hybrid DFT (HSE06) run on Bi2TeO6 in P321 finished: calculated least direct gap = 3.43 eV, calculated band gap with spin-orbit coupling = 2.81 eV
DFT (r2SCAN) run on Ti3Mo2Ru2 in R-3m, (10-11) facet finished: surface energy = 3.00 J/m²
DFT (r2SCAN) run on Na7Ba4CaMg4SiO4(PO4)7 in P1 finished: shear modulus = 52 GPa, Young's modulus = 130 GPa
DFT (r2SCAN) run on AlTi4N4 in P6_3/mmc finished: bulk modulus = 248 GPa
DFT (r2SCAN) run on Mn3ZnC in Pm-3m finished: volume = 12.5 Å³ per atom
DFT (r2SCAN) run on Na2Hf3N4 in R-3m finished: bulk modulus = 94 GPa
DFT (r2SCAN) run on Li7MgGa3Al4O15 in C2/m finished: shear modulus = 104 GPa, Young's modulus = 253 GPa
DFT (r2SCAN) run on V12Ni8GeSi3 in R-3m finished: density = 6.82 g/cm³, energy above competing phases = 83 meV/atom, cohesive energy = 4.95 eV/atom, states at Fermi level = 0.58 per eV per atom
DFT-PBEsol run on Y5NiBi2 in Pnma, (0 0 1) facet, treated as non-magnetic finished: surface energy = 0.88 J/m²
hybrid DFT (HSE06) run on Lu3NbO7 in P1 finished: calculated band gap = 4.50 eV [lab value: Lu3NbO7 (alloy, Fm-3m): band gap = 3.8 eV (absorption edge in optical transmission)]
DFT (r2SCAN) run on Sr12GeAs3N4 in Pm (remark: the magnetic order is undecided) finished: largest atomic moment = 0.17 μB, magnetisation = 0.01 T, size of the spin polarisation at Fermi level = 41 %, lead of parallel spins over the best other order = 4 meV per magnetic atom
DFT (r2SCAN) run on NaBa2AlO4 in Cmc2_1 finished: formation energy = -2.75 eV per atom
DFT (r2SCAN) run on HfZr2Ge in P4_2/n, (0 0 1) facet finished: work function = 4.10 eV
DFT (r2SCAN) run on La8Ni4Br7 in C2/m finished: volume = 27.8 Å³ per atom [lab value: volume = 27.15 Å³/atom (293 K, diffraction)]
r2SCAN+rVV10 run on Mg3Al6Mo4Se6S14 in P3 finished: calculated band gap = 0.21 eV
DFT (r2SCAN) run on Ca27HgC27Se8 in P-6m2, (20-21) surface finished: surface energy = 0.80 J/m²
hybrid DFT (HSE06) run on KH2S3 in P1 finished: calculated band gap = 3.18 eV
RPBE run on Pd8CuSb2 in Immm, (1 2 3) facet finished: adsorption energy of H by RPBE = -0.30 eV, adsorption energy of S by RPBE = -1.09 eV, adsorption energy of H less that of S by RPBE = 0.79 eV
DFT (r2SCAN) run on Ba4CoTa2NbO12 in R-3m finished: density = 7.59 g/cm³, energy above competing phases = 44 meV/atom, cohesive energy = 6.53 eV/atom, states at Fermi level = 0.18 per eV per atom
r2SCAN+rVV10 run on K4Ti9Sb6Te6 in Pm, (001) surface finished: surface energy = 0.37 J/m²
DFT (r2SCAN) run on Ti2MnOs3 in P-3m1 finished: formation energy = -0.51 eV per atom
r2SCAN+rVV10 run on BaCuInS3 in Cm, (112) surface finished: surface energy = 0.49 J/m²
DFT (r2SCAN) run on TaNbC2 in P6_3/mmc, treated as non-magnetic finished: volume = 11.1 Å³ per atom
r2SCAN+rVV10 run on K2SrNi4Ge4 in I4/mmm finished: density = 5.05 g/cm³, energy above competing phases = 78 meV/atom, cohesive energy = 3.92 eV/atom, states at Fermi level = 0.55 per eV per atom
DFT (r2SCAN) run on Cr2Mn2SiB4 in Immm, (0 1 0) facet finished: surface energy = 1.95 J/m²
hybrid DFT (HSE06) run on BiAlSnO6 in P4_2nm finished: calculated band gap = 2.03 eV
HSE06+D3 run on Hg2(BF4)F3 in C2/m finished: calculated band gap = 3.99 eV
DFT (r2SCAN) run on CsSi27Sb3 in Cmmm finished: volume = 23.0 Å³ per atom
DFT (r2SCAN) run on Sc6Os6Ga16Al in Fm-3m finished: volume = 16.7 Å³ per atom
r2SCAN+rVV10 run on NbIr2 in P4/mcc finished: calculated band gap = 0.00 eV
r2SCAN+rVV10 run on AgAlGe2Se4 in P2_1/c finished: bulk modulus = 37 GPa
DFT-PBEsol run on TaVB2 in Cmcm finished: formation energy = -0.89 eV per atom